Computed values

crystal  symmetry  case  theory  remark  result  measured
tetragonal LaBiO₂Cl₂  P4mm  -  PBEsol  -  lowest Γ-point phonon frequency excluding acoustic modes (imaginary reported as negative) 71.42 cm⁻¹; average high-frequency dielectric constant 5.420; average lattice thermal conductivity at room temperature 3.028 W m-1 K-1; lattice thermal conductivity κ⊥ (normal to c) at room temperature 3.920 W m-1 K-1; c-axis phonon thermal conductivity κph at room temperature 1.243 W m-1 K-1; Tr(κL)/3 at room temperature with zero isotopic mass variance 3.051 W m-1 K-1  -
Al6P5As  C222  -  GFN1-xTB (tight binding)  without LO-TO splitting  highest optical phonon frequency at Γ 403 cm⁻¹  -
monoclinic Cd₂HgSeTeS  C2  -  Stillinger-Weber (force field)  -  atomic volume 29 Å³/atom  -
trigonal MgCdSnS₃  P3m1  (11-20) in-plane biaxial strain of +1%, no out-of-plane cell relaxation  r2SCAN  without LO-TO splitting  highest optical phonon frequency at Γ 291 cm⁻¹  -
Ag3AsO4  P-43n  +2% biaxial strain in the (001) plane  HSE06  -  calculated minimum direct energy gap 1.365 eV  unstrained Ag3AsO4 (P-43n): band gap = 1.55 eV (powder, diffuse reflectance)
hexagonal Ca₃Al₄Zn₂  P-62m  -  HSE06  doubtful: it includes the strain energy of another functional's geometry  formation energy per atom -0.2 eV per atom  -
Sc₂CF₂ MXene  P-3m1  at the lattice parameters of In₂CF₂  PBEsol  -  calculated minimum direct energy gap 1.565 eV  -
cubic VMn₃  Pm-3m  -  LDA  -  formation energy per atom 0.0 eV per atom  -